{"formula": "Ni2Fe3N", "sg": "P4132", "xc": "DFT (r2SCAN)", "Drude plasma frequency [eV]": 2.34, "vF,rms [×10⁵ m/s]": 1.64, "ρλ [×10⁻¹⁶ Ω m²]": 22.7, "charge-current spin polarization Pj [%]": 56}
{"formula": "GaMgSc", "sg": "P63/mmc", "xc": "DFT (r2SCAN)", "unsigned quadrupole coupling constant (QCC) of Mg [MHz]": 8.48, "highest ν_NQR(Mg) [MHz]": 2.54, "Vzz(Ga) [×10²¹ V/m²]": 4.04, "(Vxx − Vyy)/Vzz at the Ga site": 0.00, "unsigned quadrupole coupling constant (QCC) of Ga [MHz]": 16.7, "highest ν_NQR(Ga) [MHz]": 8.35}
{"formula": "Zr2ThF12", "sg": "C2/m", "xc": "DFT (r2SCAN)", "mean Bader charge on thorium atoms [e]": 3.12, "mean Bader charge on zirconium atoms [e]": 2.93, "mean Bader charge on fluorine atoms [e]": -0.75}
{"formula": "Al3Mn4Ta2C3", "sg": "C2/c", "xc": "DFT (r2SCAN)", "per-atom electron population of the occupied C(2p) states": 3.4, "occupied C 2p band center relative to the Fermi level [eV]": -5.02}
{"formula": "Am", "sg": "Fm-3m", "xc": "DFT (r2SCAN)", "incompressibility [GPa]": 24, "measured": "Am (P63/mmc): bulk modulus = 30 GPa"}
{"formula": "Ir6MnSc5", "sg": "Immm", "xc": "DFT (r2SCAN)", "Mn local moment [μ_B]": 4.06}
{"formula": "ZnZr7", "sg": "P4/mmm", "xc": "DFT (r2SCAN)", "hyperbolic window width [eV]": 0.00, "mean interband ε″ (800–2500 nm)": 58}
{"formula": "InPd5Sc3", "sg": "P63/mcm", "xc": "DFT (r2SCAN)", "hyperbolic window width [eV]": 0.00, "mean interband ε″ (800–2500 nm)": 42}
{"formula": "YMg4Ir", "sg": "Pmma", "xc": "DFT (r2SCAN)", "hyperbolic window width [eV]": 0.00, "mean interband ε″ (800–2500 nm)": 44}
{"formula": "GaBaF5", "sg": "C2/c", "xc": "DFT (r2SCAN)", "per-atom electron population of the occupied F(2p) states": 5.7, "centroid of the occupied F 2p PDOS (E_VBM = 0) [eV]": -1.29}
{"formula": "Al6ZnAg5", "sg": "C2/m", "xc": "DFT (r2SCAN)", "per-atom electron population of the occupied Ag(4d) states": 9.8, "occupied Ag 4d band center relative to the Fermi level [eV]": -5.77, "per-atom electron population of the occupied Zn(3d) states": 10, "occupied Zn 3d band center relative to the Fermi level [eV]": -7.95, "per-atom electron population of the occupied Al(3p) states": 2.4, "occupied Al 3p band center relative to the Fermi level [eV]": -4.09}
{"formula": "BiGaPt2Ti2", "sg": "I-42d", "xc": "DFT (r2SCAN)", "unsigned quadrupole coupling constant (QCC) of Ga [MHz]": 4.36, "highest ν_NQR(Ga) [MHz]": 2.18, "Vzz(Bi) [×10²¹ V/m²]": 3.52, "(Vxx − Vyy)/Vzz at the Bi site": 0.00, "unsigned quadrupole coupling constant (QCC) of Bi [MHz]": 36.0, "highest ν_NQR(Bi) [MHz]": 5.99}
{"formula": "CrTlGeS3", "sg": "P21/m", "xc": "DFT (r2SCAN)", "mean Bader charge on thallium atoms [e]": 0.64, "mean Bader charge on chromium atoms [e]": 1.41, "mean Bader charge on germanium atoms [e]": 0.77, "mean Bader charge on sulfur atoms [e]": -0.94}
{"formula": "KPuO5C", "sg": "P63/mmc", "xc": "r2SCAN+U", "atomic volume [Å³/atom]": 14.0, "measured": "volume = 13.78 Å³/atom (diffraction)"}
{"formula": "Na2UO3(IO3)4", "sg": "C2", "xc": "DFT (r2SCAN)", "Vzz(U) [×10²¹ V/m²]": 87.0, "(Vxx − Vyy)/Vzz at the U site": 0.51}
{"formula": "Np2SrN4", "sg": "I41/amd", "xc": "DFT (r2SCAN)", "atomic volume [Å³/atom]": 17.7}